Calculated properties

Hf2ZrSiO8 in I-4m2, +0.75% biaxial strain in the (001) plane; PET-OMat-S (machine-learned potential); energy difference ΔE with respect to the unstrained lattice 1.378 meV per atom; average in-plane stress (σ_xx + σ_yy)/2 (tensile > 0) 2.428 GPa
CSi5N8 in I-4; PBEsol (remark: doubtful); formation enthalpy -0.80 eV per atom
rhombohedral tantalum vanadium molybdenum carbide TaVMoC2 in R3m, #160, uniaxially strained by +4.5% along [1-100], zero transverse strain; PBE; calculated bandgap energy 0.00 eV
PbNbCSn in P3m1, at 3 GPa; PBE; unit cell dimension a 3.385 Å; ρ 8.608 g cm⁻³; average nearest-neighbour interatomic distance 2.298 Å; shortest Nb–X distance (X in the first shell) 1.984 Å; longest center-to-vertex distance in the Nb coordination polyhedron 1.984 Å; volume change -6.285 %
tetragonal potassium gallium fluoride KGaF4 in I-4m2, #119; PET-MAD-S 1.6 (machine-learned potential); atomic volume 15.7 Å³ per atom; vs observed: KGaF4 (Pnma): volume = 14.56 Å³/atom (diffraction)
coesite (SiO2) in C2/c; PBEsol; calculated bandgap energy 5.51 eV; vs observed: SiO2 (amorphous): band gap = 8.8 eV (photoconductivity threshold taken as the gap)
KNaCl2 in P-3m1, +1.5% biaxial strain in the (0001) plane; GW (G0W0 from PBE); calculated E_g^dir 7.779 eV
rhombohedral magnesium zinc oxide MgZnO2 in R-3m, #166, +1.2% strain applied along the [0001] axis; r2SCAN; effective mass of electrons 0.28 m_0